[r2SCAN] rhombohedral SrTi2ZrO6 (No. 155): net magnetization = 0.20 μB/atom
[PBEsol+U] copper difluoride, sheet, in-plane strain: +1.2%, biaxial: net magnetization = 0.33 μB/atom
[PBEsol] 9R-barium manganese trioxide (No. 166) (remark: not the ground state): net magnetization = 0.60 μB/atom
[r2SCAN] GdScO3 (P3m1): net magnetization = 1.40 μB/atom
[r2SCAN] trigonal GdYO3 (No. 156), cell parameters taken from LaYO3: net magnetization = 1.40 μB/atom
[PBE+D3(BJ)] trigonal Ta3VS8 (No. 156): net magnetization = 0.07 μB/atom
[r2SCAN+rVV10] tetragonal Sb2Sr2CaFe2O8 (No. 139): net magnetization = 0.44 μB/atom
[r2SCAN] monoclinic VSnS4 (No. 10), -0.8% [001] uniaxial strain: net magnetization = 0.17 μB/atom
[LDA] tetragonal BaFe2HfO6 (No. 123) (remark: doubtful): net magnetization = 0.43 μB/atom
[WC] hexagonal manganese monotelluride (No. 194), under an applied pressure of 1 GPa: net magnetization = 0.00 μB/atom
[HSE06] Cd2FeO6, sheet: net magnetization = 0.00 μB/atom
[PBEsol] hexagonal MnRuAs (No. 189), +3% biaxial strain parallel to (0001): net magnetization = 1.36 μB/atom [lab value: unstrained MnRuAs (P-62m): net moment = 1.32 μB/atom (from the saturation magnetisation)]
[PBE] tetragonal Mn6IrPtN2 (No. 123) (remark: doubtful): net magnetization = 1.32 μB/atom
[HSE06@PBE] Ca2LaRuO6 (R-3), on the lattice of Sr2LaRuO6: net magnetization = 0.30 μB/atom
[HSE03] tetragonal LaCrAsS (No. 129): net magnetization = 0.00 μB/atom
[PBE] orthorhombic CoTiNiAl (No. 47), cell parameters taken from CoPtNiAl: net magnetization = 0.00 μB/atom
[PBE] hexagonal LuMn6GaGe5 (No. 183): net magnetization = 0.87 μB/atom
[r2SCAN] TmAg2In (Fm-3m): net magnetization = 0.39 μB/atom
[PBEsol] cubic MoFe2Al (No. 225), cell parameters taken from CrFe2Al: net magnetization = 0.17 μB/atom
[PBEsol] rhombohedral NiFe (No. 166), (0001) biaxial strain, ε∥ = +1.5%, ε⊥ = 0: net magnetization = 1.58 μB/atom [lab value: unstrained Fe0.5Ni0.5 (alloy, Fm-3m): saturation moment per atom = 1.56 μB (single crystal, 300 K, disordered, volume magnetization)]
[PBE] rhombohedral Sr2LaRuO6 (No. 148), +3% biaxial strain parallel to (11-20): net magnetization = 0.30 μB/atom
[PW91] trigonal Ba2CrMnO6 (No. 164), +2% biaxial strain parallel to (0001): net magnetization = 0.36 μB/atom
[PBEsol] orthorhombic CuCo2Ni (No. 25): net magnetization = 1.00 μB/atom
[WC] orthorhombic OsAl2 (No. 71): net magnetization = 0.00 μB/atom